Simulation summary

Compound	Symmetry	Case	Theory	Remark	Result	observed
Nb2SiC	P4/mmm	-2% isotropic strain within the (001) plane	DFT (PBEsol)	-	density of electronic states g(E) within roughly 0.2 eV on either side of the Fermi level 0.507 states/eV per atom; ⟨v_F⟩ 5.847 10⁵ m/s; elastic strain energy 19.88 meV/atom; average in-plane normal stress (+ tensile, − compressive) -12.10 GPa	-
Ag2ZnSnS4	I-42m	biaxially strained by +1.5% in the (110) plane, cell otherwise fixed	DFT (PBEsol)	-	elastic strain energy 4.350 meV/atom; average in-plane normal stress (+ tensile, − compressive) 2.142 GPa	-
ordered W0.5Mo0.5S2	-	sheet, uniaxial strain of +0.5% in the sheet plane, transverse to the shortest primitive vector	DFT (PBEsol)	-	in-plane lateral strain -0.068 %	-
BaSrTi2O6	Fm-3m	-0.75% isotropic strain within the (111) plane	MACE-MPA-0 (machine-learned potential)	-	elastic strain energy 1.679 meV/atom; average in-plane normal stress (+ tensile, − compressive) -2.860 GPa	-
Ba2AuScCl8	P4mm	-	DFT (PBE)	doubtful: it includes the strain energy of another functional's geometry	enthalpy of formation -1.84 eV atom⁻¹	-
hexagonal close-packed Ni	-	-	DFT-LDA	doubtful	⟨v_F⟩ 2.082 10⁵ m/s	-
CoSn	Pm-3m	-	DFT (r2SCAN)	-	net magnetization 0.50 μ_B/atom	-
Ge3As4	P31c	-	PBEsol0	-	computed direct gap E_g,dir 0.690 eV	-
V4Ni4SnSi3	P-43m	-	PET-OMat-S (machine-learned potential)	-	VRH shear modulus G 73.72 GPa; Hill-averaged Young's modulus 190.6 GPa; elastic modulus C11 240.6 GPa; elastic modulus C12 109.6 GPa; elastic modulus C44 79.76 GPa; Poisson's ratio from the Hill-averaged bulk and shear moduli 0.293	-
InGaAl2N4	P-42m	under 7.5 GPa pressure	DFT (PBE)	-	computed direct gap E_g,dir 1.993 eV	-
ordered WS0.75Se1.25	P3m1	15% unlike-species pairs, P3m1 ordering	GFN1-xTB (tight binding)	-	cell volume per atom 18.1 Å3/atom	-
diamond-cubic Ge	Fd-3m	-	DFT (PBEsol)	-	a-axis length 5.688 Å; D_calc 5.243 g/cc; avg. NN distance r_NN 2.463 Å; shortest Ge–X distance (X any atom) 2.463 Å	a = 5.657 Å (300 K), density 5.32 g/cm³ (α)
CrReO6	P4mm	-	PET-OMAD-S (machine-learned potential)	-	elastic modulus C44 49.84 GPa; Poisson's ratio from the Hill-averaged bulk and shear moduli 0.242; longitudinal acoustic velocity (polycrystalline average) 6.234 km s⁻¹; polycrystalline transverse sound velocity 3.639 km s⁻¹; elastic Debye temperature θ_D 515.6 K	-
Al3SbAs2	Imm2	-	PET-OMat-S (machine-learned potential)	-	enthalpy of formation -0.35 eV atom⁻¹	-
alpha-SnSe	-	under uniaxial strain of +1.5% in the [010] direction	rev-vdW-DF2	-	conduction-band effective mass 0.15 m_e	-
RuNiCuAl3	Amm2	-	DFT-LDA	-	enthalpy of formation -0.57 eV atom⁻¹	-
K2LiAs	P6_3/mmc	-	DFT (PBEsol)	-	conduction-band effective mass 0.14 m_e	-
InGa2Al2Sb5	R3m	-	RPBE	-	computed electronic band gap 0.24 eV	-
ordered AlSe0.5S0.5	P3m1	biaxially strained by +4.5% in the (0001) plane, cell otherwise fixed	PBE+D3(BJ)	-	conduction-band effective mass 0.50 m_e	-
fcc Cu	-	under uniaxial strain of +1% in the [111] direction	GFN1-xTB (tight binding)	-	elastic strain energy 0.189 meV/atom; uniaxial tensile stress (negative in compression) 0.496 GPa	-
trigonal Te	P3_221	under uniaxial strain of +1.6% in the [11-20] direction	PBE+D3(BJ)	-	average strain perpendicular to the loading direction -0.431 %	-
Fe3S4	Fd-3m	-	DFT (PBEsol)	-	net magnetization 0.26 μ_B/atom	-
GaAlTeO6	P-42_1m	-	DFT (PBE)	-	enthalpy of formation -1.76 eV atom⁻¹	-
MoSiC2	R3m	-	optB88-vdW	-	cell volume per atom 11.8 Å3/atom	-
GaB3N2As2	Pmm2	under 4 GPa pressure	hybrid DFT (HSE06)	-	computed direct gap E_g,dir 1.456 eV	-
Ag2AlInTe4	I-4	-	HSE06@PBE	-	computed direct gap E_g,dir 1.391 eV	-
MoSnS3Se	P3m1	-	rVV10	-	D_calc 4.928 g/cc; avg. NN distance r_NN 2.552 Å; a-axis length 3.562 Å; unit-cell parameter c 11.95 Å; ⟨d_NN⟩ (Mo site, 6-fold coordination) 2.554 Å	-
BaMnO3	R3m	+4.5% isotropic strain within the (0001) plane	DFT (PBEsol)	doubtful	harmonic average of the effective mass of holes over crystal directions 3.582 m_e	-
BiVS4	P2/m	under uniaxial strain of +0.75% in the [010] direction	DFT-LDA	doubtful: the average over energy may be far from the value at the Fermi level itself, and can even change the other way	density of electronic states g(E) within roughly 0.2 eV on either side of the Fermi level 0.359 states/eV per atom	-
Bh CoPt	P-6m2	-	EAM (force field)	-	cell volume per atom 12.7 Å3/atom	CoPt (P4/mmm): volume 13.34 Å³/atom (diffraction)
Ba2OCl2	Cmmm	-	DFT (r2SCAN)	doubtful	harmonic average of the effective mass of holes over crystal directions 3.036 m_e	-
Fe3Co2Ni7	Pmmm	-	DFT (PBE)	-	enthalpy of formation -0.07 eV atom⁻¹	-